Calculated properties

Q: What does vdW-DF2 give for the (100) surface plane of perovskite InCrO$_3$ (10.7 Å thin film) (remark: not the ground state)?
A: The highest spin magnetic moment among all atomic sites is 2.752 μ_B.

Q: What does r2SCAN-L give for CuSeO$_4$ (space group P$\bar{1}$, No. 2)?
A: The highest spin magnetic moment among all atomic sites is 0.647 μ_B.
When CuSeO4 (Pnma) is measured, the ordered moment is 0.9 μB (for Cu, give or take 0.1, at 7.2 K, by neutron diffraction, on a powder).